Calculated properties

Compound & Space group & Case & Method & Remark & Result & measured \\
\hline
BaMnAs2O8 & C2/m & - & MGGAC & - & largest spin moment on one atom 2.794 μB & - \\
Zr$_5$Zn$_4$Al & #123 & - & PBEsol & without LO-TO splitting & highest zone-center phonon frequency 300 cm⁻¹ & - \\
GeAsSe & #52 & - & r²SCAN+rVV10 & - & volume 25.7 Å³ per atom & volume = 24.94 Å³/atom (diffraction) \\
C$_8$H$_{26}$In$_2$N$_4$ & #2 & - & HISS & - & calculated band gap 4.74 eV & - \\
GeSe$_2$ & #92 & - & r²SCAN+rVV10 & - & calculated band gap 1.23 eV & GeSe2 (amorphous): optical gap = 2.1 eV (298 K) \\
Se$_7$O$_6$F$_{30}$ & #148 & - & r²SCAN+rVV10 & - & formation energy -1.51 eV per atom & - \\
C$_4$H$_{11}$NO$_2$Te & #31 & under 3 GPa & r²SCAN+D3(BJ) & - & lattice constant a 7.990 Å; lattice constant b 6.681 Å; lattice constant c 5.472 Å; density 2.646 g/cm³; mean distance to the nearest neighbour 1.213 Å; shortest distance from H to its first shell of neighbours 1.026 Å & - \\
TiFeIr$_6$ & #187 & - & TPSS & not the ground state; doubtful: it includes the strain energy of another functional's geometry & formation energy -0.35 eV per atom & - \\
TiCo$_6$Al$_6$ & #71 & biaxial ε$_∥$ = +2%, (001) plane & PBEsol & - & volume 12.8 Å³ per atom & - \\
Pb$_3$SnSe$_3$Te & #38 & - & r²SCAN & doubtful & mean distance to the nearest neighbour 3.067 Å & - \\
BaMgAuSi$_2$ & #119 & - & PBEsol & - & density of states within about 0.2 eV of the Fermi level 0.288 states/eV per atom; shear modulus (Hill average) 48.69 GPa; Young's modulus (Hill average) 119.0 GPa; elastic constant C11 124.1 GPa; elastic constant C12 37.50 GPa; elastic constant C13 47.22 GPa & - \\
Pb$_3$SnS$_2$Se$_2$ & #25 & - & SOGGA & - & volume 26.1 Å³ per atom & - \\
NbIr$_2$ & #12 & - & r²SCAN & - & density 17.23 g/cm³; mean distance to the nearest neighbour 2.716 Å; lattice constant a 10.18 Å; lattice constant b 2.789 Å; lattice constant c 6.703 Å; β of the conventional cell 104.8 ° & - \\
Mg$_2$HgZn$_2$S$_5$ & #119 & - & HSE06 & - & calculated smallest direct gap 2.581 eV & - \\
BaLi$_4$P$_2$ & #166 & - & r²SCAN+rVV10 & - & hole mass (harmonic mean over directions) 0.521 m_e & - \\
ScAgSn$_2$Se$_4$ & #2 & ordered P$\bar{1}$ structure & PET-OMat-S (machine-learned potential) & - & bulk modulus 41 GPa & - \\
Ba$_2$SrAl$_2$As$_4$ & #12 & - & PBEsol & - & formation energy -0.95 eV per atom & - \\
Pb$_2$CuWO$_6$ & #225 & - & PBEsol+SOC & - & density of states within about 0.2 eV of the Fermi level 0.204 states/eV per atom; largest spin moment on one atom 0.634 μB; largest orbital moment on one atom, in size 0.080 μB & - \\
MnFe$_2$Si & #221 & - & PBEsol & not the ground state & density of states within about 0.4 eV of the Fermi level 0.978 states/eV per atom; spin polarisation near the Fermi level 75.83 %; largest spin moment on one atom 2.455 μB; energy relative to the Fm-3m order 93.25 meV/atom & - \\
SrNiSb$_2$O$_6$ & #146 & keeping the SrPdSb$_2$O$_6$ lattice & r²SCAN & - & net magnetic moment 0.20 μB per atom & - \\
CaAl$_2$Po$_4$ & #97 & - & PET-MAD-S 1.6 (machine-learned potential) & without LO-TO splitting & highest zone-center phonon frequency 323 cm⁻¹ & - \\
rhombohedral Mn₂FeMoO₆ & R3 & - & MACE-MPA-0 (machine-learned potential) & - & volume 12.1 Å³ per atom & - \\
TiNiCo$_2$ & #123 & under 5 GPa & PBEsol & - & volume 10.9 Å³ per atom & - \\
InAlTeO2 & Cm & - & HSE06+D3(BJ) & doubtful: it includes the strain energy of another functional's geometry & formation energy -1.42 eV per atom & - \\